Simulation summary

Crystal	Space group	experiment	Functional	Result
HfTiN2	P4/mmm	-	PBEsol	density 10.11 g cm⁻³; average nearest-neighbour interatomic distance 2.183 Å; mean Ti–neighbor distance (6 nearest neighbors) 2.186 Å; mean Hf–neighbor distance (6 nearest neighbors) 2.186 Å
YCo2Si2	I4/mmm	a = 3.888, c = 9.734 Å (powder, X-ray diffraction)	PBEsol	density 6.148 g cm⁻³; average nearest-neighbour interatomic distance 2.394 Å; a-axis lattice constant 3.833 Å; c 9.671 Å; ⟨d⟩ from the Co site to its 4 NNs 2.247 Å
trigonal Mg3 P2	P-3m1	Mg3 P2 (Ia-3): density 2.055 g/cm³	PBEsol	density 2.332 g cm⁻³; average nearest-neighbour interatomic distance 2.579 Å; a-axis lattice constant 4.137 Å; c 6.481 Å; ⟨d⟩ from the P site to its 7 NNs 2.671 Å
tetragonal As1 B2 Bi1	P-4m2	-	PBEsol	density 7.620 g cm⁻³; average nearest-neighbour interatomic distance 2.169 Å; a-axis lattice constant 3.596 Å; c 5.147 Å; ⟨d⟩ from the Bi site to its 4 NNs 2.306 Å
rocksalt MgS	-	density 2.68 g/cm³ (cubic, theoretical density), a = 5.2 Å (298 K, X-ray powder diffraction)	PBEsol	density 2.692 g cm⁻³; average nearest-neighbour interatomic distance 2.590 Å; a-axis lattice constant 5.181 Å; ⟨d⟩ from the S site to its 6 NNs 2.590 Å
rhombohedral Al2 S1 Se1	R3m	-	rev-vdW-DF2	density 2.931 g cm⁻³; average nearest-neighbour interatomic distance 2.395 Å; a-axis lattice constant 3.666 Å; c 24.10 Å; ⟨d⟩ from the Al site to its 4 NNs 2.442 Å
tetragonal O8 Rb3 V1	I-42m	-	PBEsol	density 3.832 g cm⁻³; average nearest-neighbour interatomic distance 1.827 Å; a-axis lattice constant 6.955 Å; c 7.798 Å; ⟨d⟩ from the V site to its 8 NNs 1.921 Å
cubic Ag3 Sn1	Pm-3m	Ag3 Sn1 (Pmmn): density 9.83 g/cm³ (aged filings)	PBEsol	density 10.08 g cm⁻³; average nearest-neighbour interatomic distance 2.953 Å; a-axis lattice constant 4.177 Å; ⟨d⟩ from the Sn site to its 12 NNs 2.953 Å